DFT results

crystal, symmetry, case, functional, remark, result, lab value
3R-niobium diselenide, -, -, r²SCAN, -, majority-minus-minority spin polarisation of the current 0.00 %; lowest plasma frequency ω_p along any direction 0.98 eV; largest plasma energy ħω_p along any direction 3.32 eV; ρ × λ 17.6 10⁻¹⁶ Ω m²; best-axis ρλ product 12.1 10⁻¹⁶ Ω m²; ρ_0λ along the worst transport axis 177.8 10⁻¹⁶ Ω m², -
A15 V3Sb(221) surface, Pm-3n, -, r²SCAN, -, work function Φ 4.06 eV, -
monoclinic CuNbO3, C2/m, -, HSEsol, -, volume per atom 13.6 Å3/atom, volume 13.54 Å³/atom (diffraction)
trigonal barium zincate, P3121, -, "PBEsol, with HSE06's band energies", -, "hole momentum relaxation time 4 fs; c-axis hole mobility (tetragonal, trigonal or hexagonal crystal) 1 cm² V⁻¹ s⁻¹; full-matrix-element hole mobility along the axis where it is largest 2 cm² V⁻¹ s⁻¹; abs(S) at n_h = 10¹⁸ cm⁻³ (same model) 670 μV K⁻¹; density of states effective mass m*_d of holes from HSE06 bands 4.84 mₑ; electron mobility perpendicular to the c axis in a tetragonal, trigonal or hexagonal crystal 61 cm² V⁻¹ s⁻¹", -
hexagonal Sc3InN2, P63/mmc, -, "r2SCAN, for the best-conducting or the mean polarisation", above a zero of ε1 at 2.65 eV that is too damped to count, energy of the first plasmon for the polarisation of highest conductivity or averaged over polarisations 13.13 eV, -
Zr4CoGa, P4/mcc, no spin, r²SCAN, -, volume per atom 19.5 Å3/atom, -
sulvanite-type copper tantalum selenide, -, -, QSGW with the vertex, -, fundamental gap from vertex-corrected quasiparticle self-consistent GW 2.62 eV; lowest direct QP bandgap (QSGW incl. vertex correction) 3.11 eV, band gap 2.35 eV (sulvanite)
monoclinic Ba2Zr3S8, C2/m, -, r²SCAN, -, E_f -2.03 eV atom⁻¹, -
ottemannite tin sesquisulfide, Pnma, "temperature: 600, carriers: holes, doping: 19", r²SCAN, -, AMSET p-type PF_best/PF_worst at 600 K and the optimal doping for the best axis 12.7; peak p-type ZT at 600 K with an assumed lattice thermal conductivity 0.29; deformation potential E_def of the valence band 3.6 eV; optical dielectric constant (AMSET input) 8.6, -
monoclinic Ca2FeMoO6(011) surface, P21/c, -, r²SCAN, -, surface energy 1.14 J m-2, -
cubic HfNi5, F-43m, -, r²SCAN, -, ratio of the second-largest to the largest principal plasma energy 1; solar-weighted absorptance of a planar surface 35 %; visible light transmittance of a film 10 nm thick 23 %; plasmonic figure of merit −ε′/ε″ at 250 nm 0.10; reflectivity R(λ = 250 nm) 43 %; reflectance contrast between polarisations at 250 nm 0 points, -
cubic NdCu4Ag, F-43m, -, "Meep, on r2SCAN", -, wire grid polarizer contrast ratio at 248 nm 25.2 dB; TM transmittance of the wire-grid polarizer at 248 nm 45 %, -
MgZnO2, Pna21, "temperature: 300, grain: 20", r²SCAN, -, "lattice thermal conductivity along the c axis at 300 K (BTE, r2SCAN) 27.00 W/m-K", -
hexagonal CaMoN2, P63/mmc, -, r²SCAN, -, volume per atom 11.2 Å3/atom, -
orthorhombic Zn5Te4S, Imm2, -, r²SCAN, -, compression modulus 53 GPa, -
tetragonal CsPrTa2O7(001) surface, P4/mmm, -, r²SCAN, 4f levels left out, VBM depth below vacuum 4.21 eV, -